{"compound": "Ca2Ir4Ga3Al", "space_group": "P-4m2", "method": "r2SCAN", "states at Fermi level with spin-orbit coupling [per eV per atom]": 0.34}
{"compound": "Ce2 Cs3 Se6 Tl1", "space_group": "C2/m, no. 12", "method": "r2SCAN+rVV10", "formation energy [eV per atom]": -1.60}
{"compound": "Ca2 O12 Rb2 S3", "space_group": "P213, no. 198", "observed": "refractive index = 1.52 (powder, at 589 nm, grain immersion)", "method": "r2SCAN shifted to the HSE06 gap", "refractive index at long wavelengths": 1.55, "electronic permittivity": 2.40, "refractive index at 589 nm": 1.56, "Abbe number": 80, "onset of direct absorption at 1 per μm [eV]": 8.67, "calculated onset above band gap [eV]": 1.34}
{"compound": "Fe3 Mn2 O24 P6 Sb1", "space_group": "R3, no. 146", "method": "r2SCAN+U", "bulk modulus [GPa]": 138}